{"compound": "otavite (CdCO3)", "method": "PBE+D3", "calculated bandgap energy [eV]": 2.77}
{"compound": "rutile FeF2", "space_group": "P4_2/mnm", "method": "r2SCAN-L", "spin moment per Fe atom [Bohr magnetons]": 3.35, "lab value": "ordered moment = 3.93 μB (rutile, single crystal, for Fe, high-energy nonresonant magnetic x-ray diffraction)"}
{"compound": "malayaite (CaSnSiO5)", "method": "r2SCAN+D4", "static dielectric constant ε0": 18.9, "lab value": "static permittivity = 11.4 (polycrystal, microwave dielectric measurement)"}
{"compound": "Mg10Si3O14(OH)4", "space_group": "Pnn2", "method": "B3LYP", "isotropic modulus of rigidity [GPa]": 93.1, "E (polycrystalline average) [GPa]": 230, "isotropic Poisson's ratio": 0.235, "C11 [GPa]": 268, "C12 [GPa]": 62.5, "C13 [GPa]": 94.6, "lab value": "Mg10Si3O14(OH)4 (superhydrous B, Pnnm): shear modulus = 96.99 GPa (Hill average of single-crystal elastic constants), Poisson's ratio = 0.24 (Hill average of single-crystal elastic constants)"}
{"compound": "perovskite KCoF3", "space_group": "Pm-3m", "method": "HSEsol", "calculated bandgap energy [eV]": 4.80}
{"compound": "Mn3Ta2O8", "space_group": "I41/a", "method": "revPBE", "formation energy from the elements [eV/atom]": -2.07}
{"compound": "HgCl2", "space_group": "Pnma", "system": "on the r2SCAN+rVV10 structure", "method": "PBE0", "remark": "it relaxed far from the starting structure", "calculated lowest direct bandgap [eV]": 4.86, "lab value": "band gap = 4.4 eV"}
{"compound": "rock-salt VO", "space_group": "Fm-3m", "method": "rev-vdW-DF2", "cell volume per atom [Å^3/atom]": 9.3, "lab value": "volume = 8.74 Å³/atom (diffraction)"}
{"compound": "PbFeO(BO3)", "space_group": "Pnma", "method": "HSE06", "calculated lowest direct bandgap [eV]": 3.56}
{"compound": "BaTi4O9", "space_group": "Pmmn", "method": "PBE0", "lattice parameter along the a axis [Å]": 3.772, "b lattice parameter [Å]": 14.545, "lattice parameter c [Å]": 6.309, "lab value": "a = 3.794, b = 14.527, c = 6.293 Å (on the paper's own axes)"}
{"compound": "wakefieldite-(Nd) (NdVO4)", "method": "MS2", "lattice parameter along the a axis [Å]": 7.343, "lattice parameter c [Å]": 6.406, "lab value": "a = 7.33, c = 6.43 Å (diffraction)"}
{"compound": "BaGd2ZnO5", "space_group": "Pnma", "method": "HSE06+D3", "calculated lowest direct bandgap [eV]": 4.60}
{"compound": "RuSe2", "space_group": "Pa-3", "system": "on the r2SCAN structure", "method": "r2SCAN0", "calculated bandgap energy [eV]": 2.09, "lab value": "optical gap = 1.0 eV (298 K)"}
{"compound": "t-Se", "method": "B3LYP", "remark": "it relaxed far from the starting structure", "cell volume per atom [Å^3/atom]": 41.6, "lab value": "volume = 26.10 Å³/atom (diffraction)"}
{"compound": "AlB2-type CrB2", "space_group": "P6/mmm", "method": "revPBE+D3", "remark": "in its own antiferromagnetic order", "magnetic moment per atom [μ_B/atom]": 0.00}
{"compound": "KGaSnSe4", "space_group": "I222", "method": "PBE0", "calculated bandgap energy [eV]": 3.54, "lab value": "KGaSnSe4 (β, monoclinic): band gap = 1.73 eV (composition K0.996Ga1.038Sn0.963Se4)"}